First-principles data

| Formula | Symmetry | Case | experimental value | Theory | Remark | Result |
|---|---|---|---|---|---|---|
| Ba3Fe2PbSe9 | P-3m1 | - | - | LDA | - | net spin moment 0.38 Bohr magnetons per atom |
| tetragonal SrCo2B2N | I4/mmm, no. 139 | at 5 GPa | - | r2SCAN | - | unit-cell parameter a 3.577 Å; lattice parameter c 10.02 Å; theoretical density 6.250 g/cm3; ⟨dNN⟩ 1.836 Å; mean distance d_avg of the 4 nearest atoms from the Co site 2.080 Å |
| tetragonal B2AsN | P-4m2, no. 115 | at 8 GPa | - | r2SCAN | without LO-TO splitting | highest phonon wavenumber at q = 0 (without LO–TO splitting) 887 cm⁻¹ |
| tetragonal Au2AgIn | P4/mmm, no. 123 | - | - | AM05 | - | volume per atom 18.1 Å^3/atom |
| monoclinic Pd2Cl5F3 | Cm, no. 8 | -3.6% biaxial strain in the (001) plane | - | WC | - | theoretical bandgap energy 0.00 eV |
| tetragonal CaInSe2 | P4/mmm, no. 123 | - | - | r2SCAN | - | theoretical bandgap energy 0.00 eV |
| tetragonal MgHfN2 | I41/amd, no. 141 | - | - | r2SCAN | - | ΔE relative to R-3m -13.03 meV/atom |
| Zr3TiIn2C2 | P3m1 | - | - | LDA | doubtful: it includes the strain energy of another functional's geometry | formation enthalpy -0.77 eV/atom |
| rhombohedral PdPtBr6 | R-3, no. 148 | - | - | PET-OMat-S (machine-learned potential) | without LO-TO splitting | highest phonon wavenumber at q = 0 (without LO–TO splitting) 190 cm⁻¹ |
| tetragonal barium oxide (BaO) | P42/mnm, no. 136 | - | BaO (halite, Fm-3m): density 6.09 g/cm³ (calculated from molar volume) | HSE06 | - | unit-cell parameter a 7.080 Å; lattice parameter c 4.329 Å; theoretical density 4.694 g/cm3; ⟨dNN⟩ 2.560 Å |
| triclinic ScBr2Cl | P1, no. 1 | - | - | rVV10 | - | theoretical lowest direct band-gap energy E_dir 2.966 eV |
| Dy2CuAu | Fm-3m | +4.5% shear strain between [110] and [001] | - | optPBE-vdW | - | net spin moment 2.32 Bohr magnetons per atom |
| monoclinic ordered BeCdZn0.5Hg0.5S3 | Cm, no. 8 | +2.25% shear strain between [100] and [010] | - | r2SCAN+SOC | - | theoretical lowest direct band-gap energy E_dir 1.758 eV |
| cubic CuPd2In | Fm-3m, no. 225 | - | - | LDA | - | theoretical bandgap energy 0.00 eV |
| Zr2Pt2Se7Te | P3m1 | - | - | r2SCAN+rVV10 | - | density of states within about 0.4 eV of the Fermi energy 0.186 states/eV per atom |
| hexagonal ZrNi2Hg3 | P6/mmm, no. 191 | - | - | HSE06 | without LO-TO splitting | highest phonon wavenumber at q = 0 (without LO–TO splitting) 257 cm⁻¹ |
| rhombohedral Rb4SnP2 | R-3m, no. 166 | - | - | HSEsol | - | lowest zone-center optical phonon frequency (negative if imaginary) -213.4 cm⁻¹ |
| CdAg6Al | P-6m2 | - | - | r2SCAN | - | resistivity ρ at 300 K 6.4 μΩ-cm |
| monoclinic As4Se3SCl4 | Cm, no. 8 | - | - | rSCAN | doubtful: it includes the strain energy of another functional's geometry | formation enthalpy -0.40 eV/atom |
| cubic CsPN2 | Fd-3m, no. 227 | - | - | HSE06 | - | theoretical bandgap energy 4.20 eV |
| Rb2NaInI4 | P2/m | -1.5% biaxial strain in the (100) plane | - | PBEsol | - | lowest zone-center optical phonon frequency (negative if imaginary) 22.80 cm⁻¹; ε∞ (isotropic average) 3.804; static refractive index n(0) averaged over directions 1.950 |
| orthorhombic Li2Ga | Cmcm, no. 63 | - | volume 15.83 Å³/atom (diffraction) | PET-MAD-S 1.6 (machine-learned potential) | - | volume per atom 15.3 Å^3/atom |
| α-ThSi2-type lanthanum digermanide | - | +1.5% uniaxial strain along [001], other dimensions held | unstrained LaGe2 (ThSi2 type (tI12), I41/amd): band gap 0 eV (a metal, no gap) | HSE06 | - | theoretical bandgap energy 0.00 eV |
| monoclinic ordered Sc3Bi2Se0.5S0.5 | C2/m, no. 12 | - | - | BEEF-vdW | - | density of states within about 0.4 eV of the Fermi energy 0.508 states/eV per atom; ΔE_mix vs. Immm Sc3Bi2Se and Immm Sc3Bi2S 0.493 meV/atom |